Simulation summary

| formula | symmetry | system | functional | remark | ω_max(Γ) [1/cm] | experimental value |
|---|---|---|---|---|---|---|
| In3Al2P2Sb3 | R3m | - | SevenNet-0 (machine-learned potential) | without LO-TO splitting | 414 | - |
| SrAg₂S₂ | I4₁/amd | uniaxial strain ε = -2% along [110] | DFT-PBEsol | without LO-TO splitting | 348 | - |
| ThTeF₂ | Pmmn | uniaxial strain ε = -2.4% along [001] | DFT-r2SCAN | without LO-TO splitting | 386 | - |
| kesterite Cu₂ZnGeS₄ | - | - | PET-OMat-S (machine-learned potential) | without LO-TO splitting | 346 | - |
| IrRhPt₁₀ | C2/m | +3% (001) biaxial strain | DFT-PBEsol | without LO-TO splitting | 197 | - |
| InFBrI | R3m | - | SevenNet-l3i5+D3(BJ) (machine-learned potential) | without LO-TO splitting | 253 | - |
| ScGa₂Al₂N₅ | R3m | +0.5% (0001) biaxial strain | PET-OMat-S (machine-learned potential) | without LO-TO splitting | 754 | - |
| Sc2Sn | P63/mmc | - | SevenNet-l3i5 (machine-learned potential) | without LO-TO splitting | 202 | - |
| delafossite CuInO2 | R-3m | +2.4% shear strain between [0001] and [1-100] | SOGGA | without LO-TO splitting | 658 | unstrained CuInO2 (3-layer polytype, R-3m): highest zone-centre phonon 678 cm⁻¹ (powder, Raman) |
| InAl3P3Bi | P3m1 | - | GFN1-xTB (tight binding) | without LO-TO splitting | 365 | - |
| LaTiNi2Zn | I-4m2 | - | DFT-PBEsol | without LO-TO splitting | 228 | - |
| Mn | R3̄m | - | DFT (LDA) | without LO-TO splitting | 302 | - |
| wurtzite GaP | P63mc | +1.5% biaxial strain in the (11-20) plane | DFT-PBEsol | without LO-TO splitting | 353 | unstrained GaP (zinc blende, F-43m): highest zone-centre phonon 367 cm⁻¹ (Raman spectroscopy) |
| SnSi₄C₂Ge₃ | Imm2 | - | DFT-PBEsol | without LO-TO splitting | 707 | - |
| hexagonal GaS | - | - | PBEsol+D3 | without LO-TO splitting | 372 | highest zone-centre phonon 359.9 cm⁻¹ (β, 298 K, A1g mode, Raman) |
| SrCdH₂O₂F₂ | Pm | - | DFT-PBEsol | without LO-TO splitting | 3362 | - |
| Cu3AlS4 | I-42m | - | DFT-HSE06 | without LO-TO splitting | 426 | - |
| Pb₂Si₃ | R3̄m | - | DFT-PBEsol | without LO-TO splitting | 444 | - |
| RhPtAl2 | P4/mmm | - | DFT-PBEsol | without LO-TO splitting | 328 | - |
| Pb₂CdS₃ | Cmcm | - | PET-MAD-S 1.6 (machine-learned potential) | without LO-TO splitting | 262 | - |
| WSTe | R3m | - | r2SCAN+D3(BJ) | without LO-TO splitting | 405 | - |
| Sr₂Cu₂CdO₂Se₂ | I4/mmm | - | DFT-PBEsol | without LO-TO splitting | 609 | - |
| Ti2InB6 | R-3m | - | PET-OMat-S (machine-learned potential) | without LO-TO splitting | 899 | - |
| AuAg₄ | I4/m | under 2.5 GPa pressure | DFT-PBEsol | without LO-TO splitting | 167 | - |
| InGaAl3N5 | R3m | - | DFT-r2SCAN | without LO-TO splitting | 858 | - |
| rock-salt ZrN | Fm-3m | -2.4% biaxial strain in the (111) plane | DFT-PBEsol | without LO-TO splitting | 527 | - |
| VAuGa | P6̄2m | - | DFT-PBEsol | not the ground state; without LO-TO splitting | 228 | - |
| LaAg2Al2 | I4/mmm | at 1.5 GPa | DFT-r2SCAN | without LO-TO splitting | 347 | - |
| ordered Sn₀.₁₂₅Ge₀.₂₅Si₀.₆₂₅ | Pmm2 | - | GFN1-xTB (tight binding) | without LO-TO splitting | 461 | - |
| ordered In₀.₂₅Ga₀.₇₅As | Pmm2 | +1% (010) biaxial strain | GFN1-xTB (tight binding) | without LO-TO splitting | 241 | - |
| Ga₃AlNAs₃ | Pm | -0.5% (001) biaxial strain | GFN1-xTB (tight binding) | without LO-TO splitting | 384 | - |
| LiCd₂InSe₂S₂ | Fmm2 | - | PET-OMat-S+D3(BJ) (machine-learned potential) | without LO-TO splitting | 376 | - |